1. WTiSc [Imma]: DFT (PBEsol) V/N 18.3 Å^3/atom
2. Pt2Co3Fe [P2/m]: PET-OMat-S (machine-learned potential) bulk modulus B 127 GPa
3. Li3CuCl4 [R3m]: PET-OMat-S (machine-learned potential) elastic modulus C44 8.16 GPa, ν_VRH 0.353, polycrystalline longitudinal sound velocity 4.320 km s⁻¹, aggregate shear-wave velocity VS 2.057 km s⁻¹, θD^el 251.8 K
4. Zn2MgSe3 [I-4m2], (001)-plane biaxial strain: -1%: PET-OMat-S (machine-learned potential) directionally averaged lattice thermal conductivity κL at 300 K 11.61 W/(m K), κL (⊥ c, 300 K) 12.97 W/(m K), directionally averaged lattice thermal conductivity at 300 K without isotope scattering 12.13 W/(m K) [lab value: unstrained Zn2MgSe3 (alloy, P63mc): thermal conductivity = 2.287 W/(m K) (295 K, photopyroelectric calorimetry)]
5. HfTiSi2S8 [I-4m2], -1.5% uniaxial strain along [100]: rev-vdW-DF2 V/N 19.8 Å^3/atom
6. BaPt2Cd2 [I4/mmm], at 3 GPa: SG4 V/N 22.3 Å^3/atom
7. In2Ga2S3Se [P3m1]: HSE06+D3 (remark: without LO-TO splitting) highest optical phonon frequency at Γ 337 1/cm
8. Ca4BiTe2Cl [I4/mmm]: r2SCAN50 theoretical electronic band gap 3.93 eV
9. Zn3RuCdCa [R3m]: vdW-DF-cx (remark: doubtful: it includes the strain energy of another functional's geometry) E_mix (ref. Ca2RuZn3 and Cd2RuZn3, both R-3m) -68.80 meV atom⁻¹
10. PdW4 [Fmmm]: HSE03 theoretical electronic band gap 0.00 eV
11. Ta2NbHfC4 [P2/m]: r2SCAN meta-GGA E_f -0.85 eV atom⁻¹
12. Ni4HfMg [F-43m]: HSE06 hybrid DFT E_f -0.31 eV atom⁻¹
13. Ir2SeSF2 [Pm]: r2SCAN+rVV10 E_mix (ref. IrSF and IrSeF, both R3m) 0.165 meV atom⁻¹
14. InZnAuTi [F-43m]: r2SCAN+rVV10 E_f -0.16 eV atom⁻¹
15. Al4GaN2As3 [I-4m2]: DFT (PBEsol) V/N 16.8 Å^3/atom
16. C-type Lu2Si2O7, (100)-plane biaxial strain: +3%: r2SCAN meta-GGA (remark: without LO-TO splitting) highest optical phonon frequency at Γ 1108 1/cm
17. Al2CuNi [R3m]: PET-OMat-S (machine-learned potential) V/N 13.4 Å^3/atom
18. AlGa3BAs5 [R3m]: PET-MAD-S 1.6 (machine-learned potential) bulk modulus B 73 GPa
19. Ba4AsSe2Br [P2/m]: DFT (PBEsol) directional harmonic mean hole mass ⟨1/mh*⟩⁻¹ 0.384 m0, G_VRH 20.11 GPa, isotropic Young's modulus in the Voigt–Reuss–Hill (VRH) scheme 50.72 GPa, ν_VRH 0.261, polycrystalline longitudinal sound velocity 3.528 km s⁻¹
20. NaAlHfO4 [I-4], on the lattice of NaAlVO4: r2SCAN meta-GGA average distance from each atom to its closest neighbor 1.846 Å, average distance from the Hf site to its 4 nearest neighbors 1.941 Å
21. BiInCdTe [R3m]: DFT (PBEsol) E_f -0.14 eV atom⁻¹
22. CsNaH2 [R3m]: PBEsol+D4 (remark: without LO-TO splitting) highest optical phonon frequency at Γ 812 1/cm
23. Ba3O2Se [P-3m1]: DFT (PBEsol) directional harmonic mean hole mass ⟨1/mh*⟩⁻¹ 0.742 m0, G_VRH 28.12 GPa, isotropic Young's modulus in the Voigt–Reuss–Hill (VRH) scheme 72.96 GPa, elastic modulus C11 91.43 GPa, elastic modulus C12 46.52 GPa
24. HgLi2Br4 [I-42m], at p = 1.5 GPa: r2SCAN+D4 εs 6.6
25. W3TaN4 [Cmm2]: r2SCAN meta-GGA ρ 15.85 g/cm^3, average distance from each atom to its closest neighbor 2.192 Å, lattice parameter along the a axis 5.752 Å, lattice parameter b 5.766 Å, unit cell dimension c 4.981 Å, average distance from the W site to its 6 nearest neighbors 2.200 Å
26. BaO [P42/mnm]: GW (G0W0@HSE06) theoretical minimum direct band gap 3.406 eV [lab value: BaO (NaCl type, Fm-3m): smallest direct gap = 3.98 eV (single crystal, 2 K, direct gap at X point)]
27. IrBa2O3 [Immm]: SevenNet-0 (machine-learned potential) (remark: without LO-TO splitting) highest optical phonon frequency at Γ 455 1/cm
28. WPdNi2 [I-4m2]: DFT (PBEsol) E_f -0.07 eV atom⁻¹
29. SnPb2Mg2S5 [R3m], at p = 1 GPa: r2SCAN meta-GGA lowest zone-center optical phonon frequency (negative if imaginary) 36.02 1/cm
30. ZnMn3N antiperovskite: HSE06 hybrid DFT theoretical electronic band gap 0.00 eV
31. wurtzite AlSb: DD-PBE0 theoretical minimum direct band gap 1.401 eV [lab value: AlSb (F-43m): smallest direct gap = 2.2 eV]
32. C2H2O4 [P21/c], at 1 GPa: r2SCAN+D3(BJ) (remark: without LO-TO splitting) highest optical phonon frequency at Γ 2849 1/cm